[DFT-r2SCAN] Cu2CoBr4 (I-42m) (remark: doubtful): average electron effective mass = 4.73 m₀
[DFT-r2SCAN] Bi2WO6 (C2/m): E_form = -1.84 eV atom⁻¹ [experiment: Bi2WO6 (Pca21): formation enthalpy -1441 kJ/mol (oxide-melt solution calorimetry)]
[MS1] hexagonal perovskite Ba5Ta4O15: computed widest band gap in the vicinity of the Fermi level = 3.503 eV, computed HOMO-LUMO energy gap ΔEHL = 3.503 eV [experiment: optical gap 3.97 eV (hexagonal layered perovskite, powder, 298 K, UV-vis diffuse reflectance)]
[DFT-r2SCAN] MoAl (P4/nmm): unit-cell parameter a = 3.215 Å, c lattice constant = 5.895 Å, ρ_calc = 6.699 g/cm^3, average nearest-neighbor distance ⟨dNN⟩ = 2.687 Å, mean Mo–neighbor distance (14 nearest neighbors) = 2.879 Å
[DFT-r2SCAN] Pt2Al (Pnma), Zn replacing Al, 1 in 8: unit-cell parameter a = 5.417 Å, b = 4.079 Å, c lattice constant = 7.922 Å, average bond length at the dopant site (10 nearest neighbors) = 2.690 Å, ΔV/V (per-atom volumes) = -0.040 %
[r²SCAN+D4] (1 1 0) AgCuAl3 surface (I4mm), 4.0 Å film: surface energy γ = 1.39 J m⁻²
[DFT-PBEsol] Cu2GeS3 (Imm2), Cd replacing Cu, 1 in 10: substitution energy E_sub = 0.11 eV
[DFT-PBEsol] Hf2Ni4ZnIn, (10-10) film, about 7 Å thick, with Pd for the outermost Ni: average nearest-neighbor distance ⟨dNN⟩ = 2.512 Å, thickness between the outermost atoms = 7.760 Å, first-neighbor distance from a substitutional site to the film's host atoms = 2.529 Å